Computed values

Experiment gives Bi0.5Na0.5TiO3 (rhombohedral perovskite, R3c) a band gap of 3.07 eV (powder, UV-vis absorption). Within r²SCAN, rhombohedral NaBiTi2O6 (R3, #146) is found to have a theoretical minimum direct band gap of 3.19 eV.